Computed values

Au4AgPdSn2 (R3m)
functional: LDA (VWN)
near-Fermi-level density of states (DOS, window half-width ≈ 0.2 eV): 0.308 states/eV per atom

double perovskite Ba2ZnMoO6
functional: HSE06
theoretical smallest direct gap: 3.587 eV

AlB5N6 (P-6m2), at 1 GPa
functional: PBE+D3(BJ)
volumetric change: -2.939 %

La3AlO6 (R-3)
functional: PBE
calculated density: 5.764 g/cm3
average nearest-neighbor distance: 2.121 Å
cell length a: 9.866 Å
unit cell dimension c: 11.07 Å
avg. NN distance at the Al site (6 neighbors): 2.014 Å

CsPbIBr2 (P4/mmm)
functional: SevenNet-l3i5 (machine-learned potential)
atomic volume: 46 Å³ per atom

GaZnInO4 (R3m), on the lattice of GaCdInO4
functional: PBEsol
electron effective mass: 0.15 m_e
measured: unstrained GaZnInO4 (amorphous): electron mass 0.34 m_e

AuInTe2 (P3m1)
functional: PBEsol
near-Fermi-level density of states (DOS, window half-width ≈ 0.2 eV): 0.234 states/eV per atom

Cu3Bi (Fm-3m)
functional: PET-OMat-S (machine-learned potential)
softest optical mode frequency at q = 0 (negative if unstable): 74.86 cm^-1

ordered Hf0.5Ti0.5N (P4/mmm), +1.6% uniaxial strain along [110], other dimensions held
functional: r2SCAN
softest optical mode frequency at q = 0 (negative if unstable): 197.1 cm^-1

CoZrH3 (Cmcm)
functional: rev-vdW-DF2
calculated density: 6.528 g/cm3
average nearest-neighbor distance: 1.743 Å
cell length a: 3.526 Å
b-axis length: 10.34 Å
unit cell dimension c: 4.277 Å
avg. NN distance at the Zr site (3 neighbors): 2.123 Å
measured: density 6.5 g/cm³, a = 3.527, b = 10.463, c = 4.343 Å (powder, 298 K, diffraction, on the paper's own axes)

K2NiF4-type La2NiO4
functional: PBEsol
calculated density: 6.862 g/cm3
average nearest-neighbor distance: 2.177 Å
cell length a: 3.913 Å
unit cell dimension c: 12.66 Å
avg. NN distance at the Ni site (4 neighbors): 1.957 Å
measured: a = 3.855, c = 12.652 Å (K2MgF4 type); La2NiO4 (Fmmm): density 7.02 g/cm³ (powder, 298 K, from literature cell parameters, X-ray density)

SnPtS2Se2 (P3m1)
functional: PBE+D3(BJ)
E_form: -0.4 eV/atom

Li2RbBiI6 (Fm-3m)
functional: SevenNet-0 (machine-learned potential)
remark: without LO-TO splitting
ω_max(Γ): 210 cm^-1

Li2TaNbO6 (R3), +2.25% shear strain between [11-20] and [0001]
functional: LDA
theoretical band gap Eg: 3.3 eV

CuAlC2O6 (R-3)
functional: PBE
theoretical smallest direct gap: 1.519 eV

CuO (P4_2/mnm)
functional: PBEsol
remark: doubtful: the cell is unstable against strain in DFT
C11: 192.9 GPa
C12: 129.9 GPa
C13: 129.8 GPa
C33: 176.2 GPa
C44: -40.85 GPa

L10 PtFe (P4/mmm), -4.5% biaxial strain in the (110) plane
functional: PBE
remark: not the ground state
near-Fermi-level density of states (DOS, window half-width ≈ 0.4 eV): 0.976 states/eV per atom
max. atomic spin moment ms: 2.921 μ_B
measured: PtFe (P4/mmm): ordered moment 2.8 μB (for Fe, by neutron diffraction, on a bulk sample)

Ge2NbAsTe5 (P3m1)
functional: rev-vdW-DF2
calculated density: 6.534 g/cm3
average nearest-neighbor distance: 2.821 Å
cell length a: 4.007 Å
unit cell dimension c: 17.38 Å
avg. NN distance at the Nb site (6 neighbors): 2.865 Å

ordered SnS0.5Se1.5 (P3m1)
functional: HSE06@PBE
theoretical band gap Eg: 1.1 eV

ThGa (Pnma)
functional: PET-OMat-S (machine-learned potential)
atomic volume: 26 Å³ per atom
measured: volume 25.58 Å³/atom (diffraction)

Ga3As2Sb (P3m1), +2% biaxial strain in the (0001) plane
functional: PBE
relative change in the (0001) interplanar spacing: -0.865 %

In3NPAs (Cm)
functional: PBEsol
E_form: 0.0 eV/atom

Sb2Te3, sheet, +2% biaxial strain in its plane
functional: HSE06@PBE
EA: 4.5 eV

YSc2In2N5 (Imm2)
functional: LDA
theoretical smallest direct gap: 0.908 eV